{"formula": "YNbSi (yttrium niobium silicide)", "sg": "I4/mmm", "case": "(100) face, 7.9 Å thick layer", "xc": "r2SCAN+SOC", "E_vac − EF [eV]": 3.5}
{"formula": "2H β-GaSe", "case": "substitutional silver on the selenium site, 1 in every 16 substituted", "measured": "undoped GaSe (P63/mmc): band gap 2.01 eV (295 K, photoluminescence peak)", "xc": "rev-vdW-DF2", "remark": "doubtful: the moment doesn't fit the electron count, so bands are partly filled on this k-mesh", "theoretical maximum bandgap in the neighbourhood of the Fermi energy [eV]": 0.378, "theoretical E_gap (HOMO-LUMO) [eV]": 0.000}